Calculated properties

## cubic perovskite RbPbI3
DFT (r2SCAN) results
mean atomic volume: 50.9 A^3/atom

## Pd2As (Cmc21, no. 36), -0.75% biaxial strain in the (001) plane
DFT-PBE results
mean atomic volume: 15.8 A^3/atom
expt.: unstrained Pd2As (Cmc21): volume = 14.98 Å³/atom (diffraction)

## FeCoPtNi (Pmmm, no. 47), -1.6% biaxial strain in the (001) plane
SevenNet-l3i5 (machine-learned potential) results
mean atomic volume: 12.0 A^3/atom

## LiMn3Fe2O8 (R3m, no. 160), at 3 GPa
SevenNet-0 (machine-learned potential) results
mean atomic volume: 10.7 A^3/atom

## MoReSe4 (P-6m2), at 1.5 GPa
PBE+D3(BJ) results
mean atomic volume: 18.8 A^3/atom

## TaNb3O8 (C2/m, no. 12), at 5 GPa
DFT-PBEsol results
maximum first-shell bond length around oxygen: 2.058 Å
relative volume change: -1.840 %

## HfTiGe2 (Pmma, no. 51), -1.5% biaxial strain in the (001) plane
DFT (LDA) results
near-Fermi-level density of states (DOS, window half-width ≈ 0.2 eV): 0.418 states/eV per atom
strain energy: 6.743 meV atom⁻¹
average in-plane stress (σxx + σyy)/2 (tensile > 0): -4.636 GPa

## Si7C (P-43m), +0.8% biaxial strain in the (111) plane
GFN1-xTB (tight binding) results
near-Fermi-level density of states (DOS, window half-width ≈ 0.2 eV): 0.140 states/eV per atom
strain energy: 1.597 meV atom⁻¹
average in-plane stress (σxx + σyy)/2 (tensile > 0): 1.683 GPa